Calculated properties

CaCu6Ga2 (space group No. 123) was studied in r2SCAN, where its D_calc equals 6.984 g/cc, its mean distance to the closest neighbouring atom equals 2.521 Å, its a-axis lattice constant equals 4.101 Å, its c-axis length equals 7.929 Å and its mean Ga-site bond distance (CN = 6) equals 2.493 Å.
Mo3AsP2 (space group R32) (R32 order with 58% unlike pairs) was studied in r2SCAN, where its D_calc equals 7.836 g/cc, its mean distance to the closest neighbouring atom equals 2.465 Å, its a-axis lattice constant equals 5.678 Å and its c-axis length equals 19.34 Å.
Within r2SCAN, copper aluminum disulfide (space group No. 31) is found to have a D_calc of 3.472 g/cc and a mean distance to the closest neighbouring atom of 2.220 Å. As measured, CuAlS2 (chalcopyrite, I-42d) has a density of 3.47 g/cm³.
Within PBEsol, Gd2Au2In (space group P4/mbm) is found to have a D_calc of 11.76 g/cc, a mean distance to the closest neighbouring atom of 2.925 Å, an a-axis lattice constant of 7.857 Å, a c-axis length of 3.766 Å and a mean Au-site bond distance (CN = 9) of 3.000 Å.
Within HSE06+D3, xenon (space group No. 194) is found to have a D_calc of 3.035 g/cc, a mean distance to the closest neighbouring atom of 4.662 Å, an a-axis lattice constant of 4.662 Å, a c-axis length of 7.633 Å and a closest interatomic contact involving xenon of 4.662 Å. Experiment gives Xe (P63/mmc) a = 4.34 Å (film, 26 K). Experiment gives Xe (fcc, Fm-3m) a density of 3.77 g/cm³.
Within PBEsol, Au3PS4 (space group No. 215) is found to have a D_calc of 7.590 g/cc, a mean distance to the closest neighbouring atom of 2.244 Å, an a-axis lattice constant of 5.475 Å and a mean Au-site bond distance (CN = 4) of 2.471 Å.
Within PBEsol, Ni3Fe4 (space group No. 139) is found to have a D_calc of 8.620 g/cc, a mean distance to the closest neighbouring atom of 2.413 Å, an a-axis lattice constant of 2.853 Å, a c-axis length of 18.90 Å and a mean Ni-site bond distance (CN = 8) of 2.424 Å.
Within r2SCAN, tin selenide (space group No. 221) is found to have a D_calc of 6.648 g/cc, a mean distance to the closest neighbouring atom of 3.177 Å, an a-axis lattice constant of 3.669 Å and a mean Sn-site bond distance (CN = 8) of 3.177 Å. In experiments on SnSe (orthorhombic, Pnma), the density is 6.19 g/cm³.
MnCo5Ga6 (space group No. 65) was studied in PBEsol, where its D_calc equals 9.159 g/cc, its mean distance to the closest neighbouring atom equals 2.453 Å, its a-axis lattice constant equals 4.000 Å, its length of lattice vector b equals 12.02 Å, its c-axis length equals 5.790 Å and its mean Ga-site bond distance (CN = 8) equals 2.471 Å.
Ca2CdO3 (space group No. 164) was studied in PBEsol, where its D_calc equals 4.981 g/cc, its mean distance to the closest neighbouring atom equals 2.363 Å, its a-axis lattice constant equals 3.380 Å, its c-axis length equals 8.104 Å and its mean Cd-site bond distance (CN = 6) equals 2.377 Å.
VAg (space group P21/m) was studied in PBEsol, where its D_calc equals 8.825 g/cc, its mean distance to the closest neighbouring atom equals 2.568 Å, its a-axis lattice constant equals 2.678 Å, its length of lattice vector b equals 2.693 Å, its c-axis length equals 8.296 Å and its conventional-cell β equals 92.80 degrees.
Within PBEsol, MoCo4Pt (space group F-43m) (+3% biaxial strain in the (001) plane) is found to have a D_calc of 12.15 g/cc, a mean distance to the closest neighbouring atom of 2.432 Å, a d_min(Mo–first shell) of 2.663 Å, a distance from Mo to its farthest first-shell neighbor of 2.861 Å and an out-of-plane strain ε_⊥ for the (001) orientation of -2.273 %.
Within r2SCAN, Tl4SnSe8 (space group No. 160) is found to have a D_calc of 6.815 g/cc, a mean distance to the closest neighbouring atom of 2.708 Å, an a-axis lattice constant of 8.157 Å, a c-axis length of 19.89 Å and a d_avg (Tl site to first-shell neighbours) of 2.827 Å.
Co3Pt2Pd5 (space group No. 123) was studied in PBEsol, where its D_calc equals 13.48 g/cc, its mean distance to the closest neighbouring atom equals 2.603 Å, its a-axis lattice constant equals 2.683 Å, its c-axis length equals 18.81 Å and its mean Co-site bond distance (CN = 12) equals 2.622 Å.
CaP2GeO6 (space group No. 148) was studied in r2SCAN (remark: doubtful: the cell's symmetry or starting geometry may have kept it from a lower structure), where its D_calc equals 3.282 g/cc, its mean distance to the closest neighbouring atom equals 1.715 Å, its a-axis lattice constant equals 5.310 Å, its c-axis length equals 16.82 Å and its mean P-site bond distance (CN = 3) equals 1.546 Å.
TiMo3Co8 (space group No. 156) was studied in PBEsol, where its D_calc equals 9.644 g/cc, its mean distance to the closest neighbouring atom equals 2.418 Å, its a-axis lattice constant equals 4.615 Å, its c-axis length equals 7.534 Å and its mean Mo-site bond distance (CN = 16) equals 2.733 Å.